HfNF [P2_1/m, no. 11] by HSE => calculated energy band gap 3.4 eV
SbB3O6 [C2, no. 5] by DD-r2SCANH with spin-orbit coupling => calculated energy band gap 6.8 eV
CrB-type vanadium monoboride by r2SCAN+rVV10 => calculated energy band gap 0.0 eV; vs experiment: band gap 0 eV (metallic, no gap)
ThSr2C6 [I4/mmm, no. 139] by r2SCAN+rVV10 => calculated energy band gap 0.0 eV
MgSeO4 (magnesium selenate) [I4_1/a, no. 88] by r²SCAN => calculated energy band gap 3.7 eV
Li2TiCl6 [C2/m] by vdW-DF-cx => calculated energy band gap 1.9 eV
Bi4TlO4Cl7 [Cc, no. 9] by HSE06+D3 => calculated energy band gap 2.5 eV
1T-TaS2 [P-3m1] by r2SCAN+rVV10 => calculated energy band gap 0.0 eV
La2BrClF4 [R3m] by r2SCAN+D3 => calculated energy band gap 4.6 eV
AuPt7O16 [C2/m, no. 12] by HSE => calculated energy band gap 0.8 eV
PbThSe3 [Pnma] by HSE => calculated energy band gap 1.9 eV
Sn2ZrO6 [P4_2/mnm, no. 136] by HSE => calculated energy band gap 4.3 eV
ScTe3 [P21/m] by rev-vdW-DF2 => calculated energy band gap 0.0 eV
FeThH6 [R-3m, no. 166] by HSE => calculated energy band gap 3.2 eV
GaIr3Zr2 [P6_3/mmc, no. 194] by r²SCAN => calculated energy band gap 0.0 eV
cubic barium zirconate by HSE => calculated energy band gap 4.7 eV; vs experiment: band gap 5.02 eV (powder, diffuse reflectance)